DFT-r2SCAN run on PrPtSb [P63mc] finished: maximum ρλ over the transport axes = 82.6 ×10⁻¹⁶ Ω m²
r²SCAN shifted to the HSE06 gap run on InAgLa2S5 [Cmc21] finished: refractive index n along [100] at λ = 589 nm = 2.89, n (E ∥ b, λ = 589 nm) = 2.88, c-axis refractive index at 589 nm = 2.93
r²SCAN+rVV10 run on Sr2Au2Bi [P4/mbm] finished: Sr-4d N(EF) per eV per Sr atom = 0.36, Au-5d N(EF) per eV per Au atom = 0.044, Bi-6s N(EF) per eV per Bi atom = 0.029, Bi-6p N(EF) per eV per Bi atom = 0.70
r²SCAN shifted to the HSE06 gap run on Al2Rb3H9 [P63/mmc] finished: refractive index n (λ → ∞) = 1.67, ε∞ = 2.80, real part of the complex refractive index at 589 nm = 1.70, optical birefringence (λ → ∞) = 0.035, 589 nm birefringence = 0.039, Abbe value = 30
DFT-r2SCAN run on RhCo4Sc5 [P4/mmm] finished: occupation n_3d per Sc atom = 2.0, centroid of the occupied Sc 3d PDOS (EF = 0) = -1.98 eV, occupation n_3d per Co atom = 7.9, centroid of the occupied Co 3d PDOS (EF = 0) = -1.86 eV, occupation n_4d per Rh atom = 8.4, centroid of the occupied Rh 4d PDOS (EF = 0) = -2.83 eV
DFT-r2SCAN run on RhZr3Hf3Sb2 [P-62m] finished: dNN(Hf–Rh) = 2.65 Å, dNN(Zr–Sb) = 2.99 Å
r²SCAN+rVV10 run on CeLa3Na4Se8 [R-3m] finished: dNN(Ce–Se) = 2.99 Å, dNN(La–Se) = 3.01 Å, dNN(Na–Se) = 3.06 Å
DFT-HSE06 run on K2BaRuO4 [I-4m2] finished: calculated VBM–CBM gap = 1.48 eV
r²SCAN+rVV10 run on Sc2AcCs3Te6 [C2/m] finished: average Bader volume of Cs = 40.1 Å3, average Bader volume of Sc = 12.5 Å3, average Bader volume of Ac = 27.2 Å3, average Bader volume of Te = 49.0 Å3
DFT-r2SCAN run on Zn2MoTi [P4/mmm] finished: interband contribution to ε2 at 3 eV = 21, interband contribution to ε2 at 5 eV = 5.5
DFT-r2SCAN run on Ca2Fe2C3 [C2/m] finished: dNN(Fe–C) = 1.74 Å, dNN(Ca–C) = 2.49 Å
r²SCAN+rVV10 run on MgY2Se [R-3m] finished: interband contribution to ε2 at 0.5 eV = 28, interband contribution to ε2 at 0.75 eV = 33, interband contribution to ε2 at 1 eV = 29, interband contribution to ε2 at 1.25 eV = 13, interband contribution to ε2 at 1.5 eV = 9.9, interband contribution to ε2 at 2 eV = 16
DFT-r2SCAN run on Mg4Hf [I4/mmm] finished: calculated VBM–CBM gap = 0.00 eV
DFT-r2SCAN run on PtRh [I41/amd] finished: net magnetization = 0.00 Bohr magnetons per atom
r²SCAN+rVV10 run on C3H4N3ORbS3 [P-1] finished: effective hole mass along a direction 2° from the a axis = 3.2 m_e, mh* (7° from c) = 5.5 m_e
r²SCAN shifted to the HSE06 gap run on NaBS2O8 [P2/c] finished: refractive index (589 nm, 5° from c) = 1.52, n (E ∥ b, λ = 589 nm) = 1.53, refractive index (589 nm, nearly ⊥ bc plane) = 1.56
DFT-r2SCAN run on SrAu2Al2 [I4/mmm] finished: interband contribution to ε2 at 3 eV = 4.3, interband contribution to ε2 at 5 eV = 4.1
r²SCAN+rVV10 run on PtTa2Se4S2 [C2/m] finished: ΔHf = -0.85 eV per atom
DFT-r2SCAN run on ZrBiO4 [Cmmm] finished: reflectivity at 450 nm = 21 %, reflectivity at 550 nm = 18 %, reflectivity at 633 nm = 14 %, reflectivity at 650 nm = 14 %
r²SCAN+U run on CrCuKF6 [Pnma] finished: V/N = 13.4 A^3/atom [experiment: CrCuKF6 (P21/c): volume = 13.50 Å³/atom (diffraction)]
DFT-r2SCAN run on Cr3ZrGe2 [P63/mmc] finished: maximum ρλ over the transport axes = 39.3 ×10⁻¹⁶ Ω m², spin polarisation of the current = -99 %
r²SCAN+U shifted to the HSE06 gap run on UCdCaF8 [I-4m2] finished: refractive index n (λ → ∞) = 1.53, ε∞ = 2.35, real part of the complex refractive index at 589 nm = 1.54, optical birefringence (λ → ∞) = 0.020, 589 nm birefringence = 0.022, Abbe value = 69
DFT-r2SCAN run on SrNiAs2 [Cmcm] finished: absorption cross section per particle volume (C_abs/V) for a small sphere immersed in water, 400 to 700 nm = 22 μm²/μm³, absorption cross section per particle volume (C_abs/V) for a small sphere immersed in water, 700 to 1350 nm = 7.3 μm²/μm³
DFT-r2SCAN run on Au2Pd6Ca [P42/mnm] finished: V/N = 16.4 A^3/atom
DFT-r2SCAN run on ZnSiTeO6 [P-31c] finished: r2SCAN band gap without spin-orbit coupling = 3.33 eV
DFT-r2SCAN run on YScO3 (yttrium scandate) [Ibca] finished: electron mass parallel to the b-axis = 0.92 m_e, effective electron mass in the a direction = 0.95 m_e, electron effective mass me* along the c direction = 1.0 m_e
r²SCAN+rVV10 run on Cd3Ge5Cl16 [Cm] finished: average net Bader charge per Cd atom = 1.22 e, average net Bader charge per Ge atom = 1.18 e, average net Bader charge per Cl atom = -0.60 e
DFT-r2SCAN run on RhPdLiO4 [Imma] finished: r2SCAN band gap without spin-orbit coupling = 0.47 eV
DFT-r2SCAN run on Ga6Y5 [Cmmm] finished: elastic stiffness constant C11 = 151 GPa, elastic stiffness constant C12 = 34.3 GPa, elastic stiffness constant C13 = 47.3 GPa, elastic stiffness constant C22 = 158 GPa, elastic stiffness constant C23 = 44.4 GPa, elastic stiffness constant C33 = 112 GPa
DFT-r2SCAN run on Sn2In2La [Cmcm] finished: density of states at the Fermi energy = 0.60 per eV per atom
DFT-r2SCAN run on CoLuGe2 [Cmcm] finished: dNN(Co–Ge) = 2.22 Å, dNN(Lu–Ge) = 3.04 Å
DFT-r2SCAN run on orthorhombic strontium plumbate [Pnma] finished: dNN(Pb–O) = 2.18 Å, dNN(Sr–O) = 2.50 Å